formula  symmetry  case  experimental value  theory  theoretical largest E<sub>g</sub> near the Fermi energy [eV]  theoretical energy of the lowest unoccupied state relative to the highest occupied state [eV]
SrV<sub>2</sub>O<sub>6</sub> (strontium metavanadate)  C2/m  point defect Y<sub>Sr</sub>, site fraction 1/6  -  r²SCAN+D3(BJ)  2.466  0.000
chalcopyrite copper gallium disulfide  I-42d  point defect Al<sub>Cu</sub>, site fraction 1/10  undoped CuGaS2 (I-42d): band gap 2.5 eV (10 K, free-exciton photoluminescence)  AM05  0.834  0.000
Ga8PAs7  Fmm2  neutral As-on-Ga antisite (site 2 of 4), 32-atom cell  -  HISS  0.658  0.658
BiSb<sub>5</sub>Te<sub>9</sub>  P3m1  -  -  PBE0  0.935  0.935